Calculated properties

FO3SrV [Pnma] was studied in DFT-HSE06, where its computed least direct gap equals 4.55 eV.
bismuth selenochloride (BiSeCl) [Pnma] was studied in r2SCAN+D4, where its computed band gap equals 1.83 eV.
BKMgO3 [P2_13] was studied in DFT-r2SCAN, where its volume equals 13.2 Å³/atom. In the lab, BKMgO3 (P213) shows a volume of 13.30 Å³/atom (295 K, diffraction).
Within rev-vdW-DF2, orthorhombic BaBr2 [Pnma] is found to have an energy of formation of -2.32 eV/atom. In experiments on BaBr2 (Pnma), the formation enthalpy is -757.3 kJ/mol (298 K).
O5RbSbSi [Pna2_1] was studied in DFT-r2SCAN, where its volume equals 14.5 Å³/atom.
Ac2CsNaO4 [P3m1] was studied in GW (G0W0@r2SCAN), where its computed band gap equals 5.07 eV.
CdZnGeSe4 [I-4] was studied in r2SCAN+rVV10, where its computed band gap equals 1.32 eV.
YNbB4 [P6/mmm] was studied in DFT-r2SCAN, where its density equals 5.98 g/cm³, its cohesive energy equals 6.68 eV/atom and its states at Fermi level equals 0.161 per eV per atom.
NbO6Re [R3] was studied in r2SCAN+rVV10, where its energy of formation equals -2.19 eV/atom.
Within DFT-r2SCAN, OsIrBeB2 [P4/nmm] is found to have a computed band gap of 0.00 eV.
Within DFT-PBEsol, B2Os2Pr [Fddd] is found to have a rise of pressure for each kelvin at fixed volume and 300 K by PBEsol of 2.42 MPa/K.
Within DFT-r2SCAN, BiI2SbSe2 [P2_1/m] is found to have an electronic permittivity of 9.49.
KH2PO4 [Fdd2] was studied in DFT-r2SCAN, where its electronic permittivity by r2SCAN equals 2.28. In experiments on KH2PO4 (I-42d), the electronic permittivity is 2.16 (single crystal, at 500 nm, along c, square of index near 500 nm, not long-wavelength limit).
Br2F2PbSr [P4mm] (gap: HSE06) was studied in the Bethe-Salpeter equation (on r2SCAN's bands), where its binding energy of the lowest singlet exciton by the Bethe-Salpeter equation equals 0.369 eV, its height of the first bright exciton above the lowest singlet equals 0.000 meV, its separation of the lowest singlet from the first that isn't dark equals 0.000 meV, its total oscillator strength of the first bright exciton equals 0.61 per nm³, its best-polarised oscillator strength of the first bright exciton equals 1.8 per nm³ and its height of the lowest singlet exciton above the lowest triplet equals 92.1 meV.
Within DFT-r2SCAN, CaGeMg4Si2 [P4/mmm] is found to have a net moment of 0.00 μB/atom.
anatase-type zirconium dioxide (temperature: 600) was studied in Boltzmann equation in r2SCAN, where its mean lattice thermal conductivity in r2SCAN at 600 K equals 6.2 W/(m K), its lattice thermal conductivity in its worst direction at 600 K by the Boltzmann equation in r2SCAN equals 3.81 W/(m K), its ratio of the best direction's lattice thermal conductivity to the worst's at 600 K by the Boltzmann equation in r2SCAN equals 1.94, its mean width of the phonons, as a share of their frequency, at 600 K by the Boltzmann equation in r2SCAN equals 4.9 % and its share of the lattice thermal conductivity that is tunnelling between modes at 600 K by the Boltzmann equation in r2SCAN equals 10 %.
FLuS [P2_13] was studied in DFT-r2SCAN, where its net moment equals 0.00 μB/atom.
ScAl3C3 [R3m] was studied in DFT-r2SCAN, where its static permittivity equals 21.3.
Within DFT-r2SCAN, BaBeF4 [Pnma] is found to have a computed least direct gap of 8.73 eV.
Within DFT-r2SCAN, LiZrTe2 [P63/mmc] is found to have a largest atomic moment of 0.51 μB, a magnetisation of 0.11 T, a size of the spin polarisation at Fermi level of 38 % and a lead of parallel spins over the best other order of 0.0 meV per magnetic atom.
Within r2SCAN+rVV10, KIBrCl [C2/m] is found to have a static permittivity of 9.6.
Within DFT-PBEsol, LiMgPt2 [Fm-3m] is found to have a computed band gap of 0.00 eV.
Ba2AgO2Cl [R-3m] was studied in the Bethe-Salpeter equation (on r2SCAN's bands), where its total oscillator strength of the first bright exciton equals 0.35 per nm³, its height of the lowest singlet exciton above the lowest triplet equals 128.2 meV, its best-polarised oscillator strength of the first bright exciton equals 0.5 per nm³, its binding energy of the lowest singlet exciton by the Bethe-Salpeter equation equals 1.052 eV, its height of the first bright exciton above the lowest singlet equals 44 meV and its separation of the lowest singlet from the first that isn't dark equals 44 meV.
Sc2RuPd [Fm-3m] was studied in DFT-r2SCAN, where its net moment equals 0.00 μB/atom.
F4MgTl2 [I4/mmm] was studied in DFT-r2SCAN, where its net moment equals 0.00 μB/atom.
Within DFT-r2SCAN, ReTa2W [Fm-3m] is found to have a density of 18.45 g/cm³, an energy above competing phases of 16 meV/atom, a cohesive energy of 8.17 eV/atom and a states at Fermi level of 0.42 per eV per atom.
strontium metavanadate (SrV2O6) [C2/m] was studied in r2SCAN+rVV10, where its density equals 3.62 g/cm³, its energy above competing phases equals 41 meV/atom and its cohesive energy equals 6.04 eV/atom.
CaMn2P2 [P-3m1] was studied in DFT-r2SCAN, where its density-of-states mass of the electrons equals 3.16 mₑ, its electron mass in the lightest direction equals 0.87 mₑ, its electron mass in the heaviest direction equals 1.12 mₑ, its electrons' distance to the next band at their edge equals 1.12 eV, its density-of-states mass of the holes equals 0.91 mₑ and its hole mass in the lightest direction equals 0.37 mₑ.
Within PBEsol, for the best-conducting or the mean polarisation, BiNa2Sn [P4/mmm] (wavelength: 633, thickness: 10) is found to have an energy of the lowest plasmon for the best-conducting or the mean polarisation of 3.12 eV.
BeC5La [Amm2] was studied in a learned potential, Reuss's bound at 300 K, on a structure that the potential relaxed and DFT didn't, where its Reuss bulk modulus at 300 K by a learned potential equals 116.9 GPa.
Within r2SCAN+rVV10, LuMgPb [I4/mmm] is found to have a net moment of 0.00 μB/atom.
NbO6ScZn2 [R3] was studied in DFT-r2SCAN, where its density equals 5.44 g/cm³, its energy above competing phases equals 55 meV/atom and its cohesive energy equals 5.64 eV/atom.